Simulation summary

With LDA, we obtain for TaNbMo2Ni12 [Pmm2] (-1.5% biaxial strain in the (001) plane) a volume of 11.2 Å³/atom.

With PBEsol, we obtain for 24R-SiC [R3m] (+1% biaxial strain in the (0001) plane) a volume of 10.5 Å³/atom. Experiment gives unstrained SiC (24-layer polytype, R3m) a volume of 10.37 Å³/atom (diffraction).

With HSE06@PBE, we obtain for wurtzite beryllium telluride (uniaxial strain ε = +0.75% along [112̄0]) a calculated band gap of 2.73 eV. Measurements on unstrained BeTe (F-43m) find a band gap of 2.8 eV.

With optB88-vdW, we obtain for SiSn [P6₃mc] (-0.5% (0001) biaxial strain) (remark: without LO-TO splitting) a highest zone-center phonon of 344 cm-1.

With r2SCAN, we obtain for ScInN₂ [R3̄m] a calculated smallest direct gap of 2.980 eV.

With GW (G0W0 from PBEsol), we obtain for wurtzite LiBr [P63mc] a calculated band gap of 7.48 eV. In experiments on LiBr (rock salt, Fm-3m), the band gap is 7.6 eV (mostly low-temperature values).

Calculations on LaYAu₂Bi₄ [P4mm] (uniaxial strain ε = -1% along [100]) with revPBE yield a density of states within about 0.2 eV of the Fermi level of 0.384 states/eV per atom.

With PBEsol, we obtain for CdTiN₂ [R3̄m] (+1.6% equibiaxial strain in (0001), other strain components zero) an energy relative to the unstrained cell of 8.601 meV/atom and a mean in-plane stress, positive in tension of 7.633 GPa.

With PBE, we obtain for a two-dimensional (2D) nanosheet of TaWSe₄ (uniaxial ΔL/L0 = +0.5% along the in-plane direction orthogonal to a shortest lattice vector) a transverse strain in the plane of -0.098 %.

With r2SCAN, we obtain for HfZr₃O₈ [P4̄m2] (+1.6% equibiaxial strain in (001), other strain components zero) (remark: doubtful) a hole mass (harmonic mean over directions) of 1.450 m_e.

Calculations on Cs₂RbI₃ [I4/mmm] (uniaxial strain ε = +1.5% along [001]) with PBE+D3(BJ) yield an energy relative to the unstrained cell of 0.918 meV/atom and a uniaxial stress, positive in tension of 0.350 GPa.

With PBE, we obtain for Nb4C3Si [P63/mmc] (-2% uniaxial strain along [0001]) (remark: doubtful) a density of states within about 0.4 eV of the Fermi level of 0.368 states/eV per atom.